First-principles data

* Co4Cu5Ni (P2/m), -0.8% uniaxial deformation along [100]: EV93 magnetic moment 0.73 μB per atom
* Rh4LiGaGe2 (P4/mmm), same cell size and shape as Co4LiGaGe2: DFT (PBEsol) density of states within about 0.2 eV of the Fermi level 0.326 states/eV per atom
* C4S6 (P21/c), -3% biaxial strain in the (010) plane: HSE06+D3 volume 20.1 Å³ per atom; vs expt.: unstrained C4S6 (P21/c): volume = 19.62 Å³/atom (293 K, diffraction)
* TiAl3-type Pd3In, -1% biaxial strain parallel to (001): MS2 density of states within about 0.2 eV of the Fermi level 0.494 states/eV per atom, mean Fermi velocity 5.459 10⁵ m/s
* Ti2Fe2RhPtAl2 (P-4m2): PET-OMat-S (machine-learned potential) volume 13.5 Å³ per atom
* RbAuF6 (R-3): rSCAN hole mass (harmonic mean over directions) 4.769 m_e
* BeMg7S6Se2 (P3m1): r2SCANh theoretical band gap 3.93 eV
* BaSrPb2Se4 (P2/m): DFT-LDA hole mass (harmonic mean over directions) 0.291 m_e
* LuMn2Ge2 (I4/mmm): vdW-DF2 magnetic moment 0.92 μB per atom
* iron chromium sulfide (Fd-3m): DFT (PBEsol) volume 16.3 Å³ per atom; vs expt.: volume = 17.85 Å³/atom (diffraction)
* cubic calcium titanate (Pm-3m): SevenNet-l3i5 (machine-learned potential) formation energy -3.08 eV per atom; vs expt.: CaTiO3 (perovskite, Pnma): formation enthalpy = -1658.5 kJ/mol (298 K)
* Rh2GeAs (Pmc21): HSE06 hybrid DFT formation energy -0.80 eV per atom
* Fe3Co3Ni (I4mm), -1.2% biaxial strain parallel to (110): HSE06 hybrid DFT density of states within about 0.2 eV of the Fermi level 0.457 states/eV per atom, spin polarisation near the Fermi level -60.65 %, largest spin moment on one atom 3.148 μB
* AcInOS2 (P4/nmm): DFT (PBEsol) formation energy -1.87 eV per atom
* W2Sn3S3Se7 (P3m1): rev-vdW-DF2 volume 23.0 Å³ per atom
* Pt5PbP (P4/mmm): DFT (PBEsol) density of states within about 0.2 eV of the Fermi level 0.354 states/eV per atom
* SrCoAl2 (P21/m): HSE06 hybrid DFT density of states within about 0.4 eV of the Fermi level 0.469 states/eV per atom
* Ti8MnWCo2 (C2/m), shear strain of +4.5% between the [100] and [010] directions: HSE06 hybrid DFT density of states within about 0.4 eV of the Fermi level 0.809 states/eV per atom
* Rb2HCl (P4/mmm): DFT (PBEsol) theoretical band gap 3.21 eV
* Cu2CdGeS3Se (Cm): r2SCAN meta-GGA formation energy -0.51 eV per atom
* TiRuRhIn (F-43m): r2SCAN meta-GGA Poisson's ratio (Hill average) 0.293, longitudinal speed of sound in a polycrystal 5.838 km/s, transverse speed of sound in a polycrystal 3.158 km/s, elastic Debye temperature 421.4 K
* ScHfCoZn (P4mm), spins ferromagnetic: vdW-DF-cx theoretical band gap 0.00 eV
* sudovikovite (platinum diselenide): r2SCAN+rVV10 formation energy -0.45 eV per atom
* Mg4Sn3GeP8 (P1): DFT (PBEsol) formation energy -0.29 eV per atom